When Pb7Sn3 (C2/m) (-1% (001) biaxial strain) is calculated with HSE, the N(E) within ~0.2 eV of E_F is 0.456 states/eV per atom, the strain energy is 1.365 meV atom⁻¹ and the avg. in-plane stress (+ = tension) is -0.701 GPa.

When ZnPtAl5 (P4/mmm) is calculated with MACE-MPA-0 (machine-learned potential), the enthalpy of formation is -0.31 eV/atom.

We ran PBEsol+DMFT on D019 InNi3 (-2.4% strain along the [1-100] axis, no transverse cell relaxation) and found that its largest local d moment surviving at long times in the paramagnet is 0.184 μ_B, its highest instantaneous on-site magnetic moment of the d electrons is 1.002 μ_B and its QP mass enhancement is 1.811.

When BrH2I3K2 (P3m1) is calculated with r²SCAN, the average electronic part of the relative permittivity is 2.560, the n_avg (long-wavelength limit, mean over directions) is 1.600 and the optical birefringence (extraordinary minus ordinary) is 0.329.

When CsLiS2Zn (I-4m2) is calculated with r²SCAN, the highest zone-center phonon frequency of the computed cell is 434.8 cm^-1.

We ran r²SCAN+rVV10 on Se2Te2TiW (P-6m2) (remark: without LO-TO splitting) and found that its highest Γ-point phonon frequency is 289 cm^-1.

We ran LDA on NbWS3Se (P3m1) and found that its enthalpy of formation is -0.99 eV/atom.

When ordered Al0.75Ga0.25SF (P3m1) is calculated with HSE06+D3, the theoretical density is 2.505 g/cm^3, the average nearest-neighbor distance is 1.879 Å, the unit cell dimension a is 7.246 Å, the lattice parameter c is 5.175 Å, the mean Ga NN distance is 1.763 Å and the mean Al NN distance is 1.651 Å.

When Cu4InO8Y3 (R-3m) is calculated with GGA-PBEsol, the conduction-band effective mass is 0.78 m_0.

We ran GGA-PBEsol on TiW3 (Fm-3m) and found that its computed band gap E_g is 0.00 eV.

We ran r²SCAN on AsBaF (Cmcm) (-1% (001) biaxial strain) and found that its strain energy is 1.672 meV atom⁻¹ and its avg. in-plane stress (+ = tension) is -1.102 GPa.

When CaCoGeSi2 (I4mm) is calculated with HSE, the mean atomic volume is 16.1 Å3/atom.

When As2MgO6 (P-31m) (-2.4% strain along the [11-20] axis, no transverse cell relaxation) is calculated with SevenNet-l3i5 (machine-learned potential), the strain energy is 6.162 meV atom⁻¹ and the stress along the uniaxial loading direction (positive for tension) is -8.098 GPa.

We ran SevenNet-0 (machine-learned potential) on α-Ga2O3 (R-3c) (-3.6% biaxial strain in the (10-10) plane, other dimensions held) and found that its strain energy is 40.48 meV atom⁻¹ and its avg. in-plane stress (+ = tension) is -19.55 GPa.

When ordered Sc0.25In0.25Al0.5N (P-4m2) (at 7.5 GPa) is calculated with GGA-PBEsol (remark: without LO-TO splitting), the highest Γ-point phonon frequency is 768 cm^-1.

We ran CHGNet 0.3.0 (machine-learned potential) on CeFeGe3 (I4mm) (uniaxial strain ε = +1% along [001]) and found that its mean atomic volume is 18.2 Å3/atom.

We ran HISS on ordered PbSnSe0.5STe0.5 (Cm) and found that its mean atomic volume is 28.6 Å3/atom.

We ran r²SCAN on CoSiZn (P2_1/m) and found that its enthalpy of formation is -0.18 eV/atom.

When BaO3Pd (P6_3mc) (uniaxial strain ε = -2.4% along [11-20]) is calculated with LMBJ, the computed band gap E_g is 2.80 eV.

When CrB-type BNb is calculated with r²SCAN+SOC, the mean atomic volume is 11.4 Å3/atom. Experimentally, BNb (Cmcm) has a volume of 11.39 Å³/atom (diffraction).

When MgMn4Sn (F-43m) is calculated with GGA-PBEsol, the polycrystalline Poisson's ratio ν (Hill average) is 0.331, the polycrystalline longitudinal sound velocity is 6.077 km s⁻¹, the speed of sound (shear waves, polycrystal) is 3.054 km s⁻¹ and the Debye temperature Θ_D from the average sound velocity is 434.1 K.

We ran GGA-PBEsol on cubic perovskite YAlO3 (Pm-3m) and found that its enthalpy of formation is -3.30 eV/atom. Measurements on YAlO3 (perovskite, Pnma) find a formation enthalpy of -1813.4 kJ/mol (298 K).

We ran MACE-MPA-0 (machine-learned potential) on AsO4Sc (I4_1/a) and found that its elastic stiffness coefficient c44 is 37.67 GPa, its highest zone-center phonon frequency of the computed cell is 754.7 cm^-1, its polycrystalline Poisson's ratio ν (Hill average) is 0.334, its polycrystalline longitudinal sound velocity is 7.010 km s⁻¹, its speed of sound (shear waves, polycrystal) is 3.502 km s⁻¹ and its Debye temperature Θ_D from the average sound velocity is 529.0 K.

When CaFH2Rb (P4/mmm) is calculated with r²SCAN+D3(BJ), the computed minimum direct band gap is 3.555 eV.

We ran PBEsol+D3 on Al3Ga2InP6 (P-4m2) and found that its enthalpy of formation is -0.45 eV/atom.

When MgZnO2 (I-42d) is calculated with PET-OMat-S (machine-learned potential), the mean atomic volume is 12.3 Å3/atom.

When F5InKRb (Pmmm) is calculated with GGA-PBEsol (remark: doubtful), the hole effective mass (harmonic mean over directions) is 3.935 m_0.

When epsilon-Cu3Sn (Pmmn) (+1.6% (001) biaxial strain) is calculated with r²SCAN, the computed band gap E_g is 0.00 eV. When unstrained Cu3Sn (phase not stated) is measured, the band gap is 0 eV (a metal, no gap).

When C2HfV2 (R-3m) is calculated with optB88-vdW, the N(E) within ~0.2 eV of E_F is 0.446 states/eV per atom.

We ran rSCAN on CGaNb2 (R3m) and found that its N(E) within ~0.2 eV of E_F is 0.382 states/eV per atom and its mean Fermi speed is 4.939 10⁵ m/s.

When Ge2HfNbTa2 (Cmcm) is calculated with r²SCAN, the N(E) within ~0.4 eV of E_F is 0.405 states/eV per atom and the highest zone-center phonon frequency of the computed cell is 267.7 cm^-1.

When CSi (C2/m) (uniaxial strain ε = -3.6% along [100]) is calculated with PBE0, the mean atomic volume is 10.4 Å3/atom. As measured, unstrained CSi (27-layer polytype, R3m) has a volume of 10.34 Å³/atom (diffraction).